DFT results

BST50 (BaSrTi$_2$O$_6$) (Amm2), (001) biaxial strain, ε = +2%; PET-OMAD-S+D3(BJ) (machine-learned potential); volume per atom: 12.3 Å³/atom
GeY2Te4 (I-4m2); GGA-PBE; volume per atom: 32.7 Å³/atom
antimony (Sb) (Pm$\bar{3}$m); r²SCAN+D3(BJ); volume per atom: 28.7 Å³/atom [expt.: volume = 31.55 Å³/atom (diffraction)]
Sr$_2$TiSnO$_6$ (Fm$\bar{3}$m), under uniaxial strain of +1% in the [110] direction; GGA-PBEsol; volume per atom: 12.6 Å³/atom
rutile GeO2 (P42/mnm), -0.8% uniaxial strain along [100]; rigid-ion Morse (force field); volume per atom: 9.4 Å³/atom [expt.: unstrained GeO2 (P42/mnm): volume = 9.21 Å³/atom (diffraction)]
IrCo (R-3m); GGA-PBE (remark: not the ground state); volume per atom: 12.9 Å³/atom
WTiO4 (Cmmm), +4.5% uniaxial strain along [100]; PET-OMAD-S (machine-learned potential); volume per atom: 11.0 Å³/atom
2H-tin disulfide, (0001) biaxial strain, ε = -2.4%; LDA; volume per atom: 20.9 Å³/atom
Mg$_2$InAl$_3$O$_8$ (R$\bar{3}$m), (10$\bar{1}$0) biaxial strain, ε = -4.5%; GGA-PBEsol; volume per atom: 9.8 Å³/atom
Fe$_5$Co$_2$ (Fmmm); PET-OMat-S (machine-learned potential); volume per atom: 11.4 Å³/atom
Ba$_2$SrTi$_3$O$_9$ (Amm2), (001) biaxial strain, ε = -0.5%; GGA-PBEsol; volume per atom: 12.3 Å³/atom
Li (Im-3m); GGA-PBE; volume per atom: 20.3 Å³/atom [expt.: volume = 21.63 Å³/atom (293 K, diffraction)]
AgH$_4$SbO$_4$ (P2/m); SevenNet-l3i5+D3(BJ) (machine-learned potential); volume per atom: 10.5 Å³/atom
Mg3As2 (Pn-3m); SevenNet-0 (machine-learned potential); volume per atom: 24.1 Å³/atom [expt.: volume = 22.70 Å³/atom (diffraction)]
Pb$_8$Se$_7$Te (C2/m), (100) biaxial strain, ε = +1%; GFN1-xTB (tight binding); volume per atom: 26.6 Å³/atom
W2SSe3 (P3m1), +0.75% uniaxial strain along [1-100]; rVV10; volume per atom: 20.6 Å³/atom